{"compound": "double perovskite MoNaCs2Cl6", "method": "HSE06", "V/N [Å³/atom]": 29.2}
{"compound": "AlYSe3", "space_group": "No. 6", "method": "r²SCAN", "V/N [Å³/atom]": 28.4}
{"compound": "BaTe2", "space_group": "No. 140", "method": "r²SCAN", "V/N [Å³/atom]": 39.5}
{"compound": "NiAs-type MgTe", "space_group": "No. 194", "method": "r²SCAN+rVV10", "V/N [Å³/atom]": 26.0, "experiment": "MgTe (P63mc): volume = 33.00 Å³/atom (diffraction)"}
{"compound": "AuRh2", "space_group": "No. 164", "method": "r²SCAN", "V/N [Å³/atom]": 15.0}
{"compound": "ZrSrO3", "space_group": "No. 62", "method": "r²SCAN+rVV10", "V/N [Å³/atom]": 13.8, "experiment": "volume = 13.79 Å³/atom (diffraction)"}
{"compound": "Ag2SrGeS4", "space_group": "No. 23", "method": "r²SCAN", "V/N [Å³/atom]": 22.6}
{"compound": "BaSb2O7B2", "space_group": "No. 11", "system": "nonmagnetic calculation", "method": "r²SCAN", "V/N [Å³/atom]": 17.4}
{"compound": "InZnAg3", "space_group": "No. 2", "method": "r²SCAN", "V/N [Å³/atom]": 17.7}
{"compound": "Ba3Ni2O6", "space_group": "I4/mmm", "method": "r²SCAN", "V/N [Å³/atom]": 14.9}
{"compound": "CdMgO2", "space_group": "No. 166", "method": "r²SCAN", "V/N [Å³/atom]": 11.2}
{"compound": "pyrochlore Pt2Er2O7", "method": "r²SCAN", "V/N [Å³/atom]": 11.8}
{"compound": "Mg2SrLi2", "space_group": "No. 166", "method": "r²SCAN", "V/N [Å³/atom]": 26.9}
{"compound": "Zr2Sc3Sb3", "space_group": "No. 193", "method": "r²SCAN+rVV10", "V/N [Å³/atom]": 22.6}
{"compound": "TiZr3O8", "space_group": "No. 121", "method": "r²SCANh", "V/N [Å³/atom]": 11.0}
{"compound": "SnFeLaSrO6", "space_group": "No. 4", "method": "r²SCAN+U", "V/N [Å³/atom]": 12.8}
{"compound": "B2O3-II", "method": "r²SCAN", "V/N [Å³/atom]": 7.5, "experiment": "B2O3 (P3121): volume = 9.05 Å³/atom (diffraction)"}
{"compound": "LiGdO2", "space_group": "Pnma", "method": "r²SCAN", "V/N [Å³/atom]": 12.9}
{"compound": "Sc6Se2S", "space_group": "No. 14", "method": "r²SCAN", "V/N [Å³/atom]": 20.9}
{"compound": "Ta4W3Ru", "space_group": "Im-3m", "method": "r²SCAN", "V/N [Å³/atom]": 16.5}
{"compound": "ScYSe3", "space_group": "No. 63", "method": "r²SCAN", "V/N [Å³/atom]": 23.7}
{"compound": "Be3Mo", "space_group": "No. 166", "method": "r²SCAN", "V/N [Å³/atom]": 9.6}
{"compound": "AlAu2Y", "space_group": "No. 194", "method": "r²SCAN", "V/N [Å³/atom]": 20.1}
{"compound": "Gd4Ga2O9", "space_group": "P21/c", "method": "r²SCAN", "V/N [Å³/atom]": 14.5}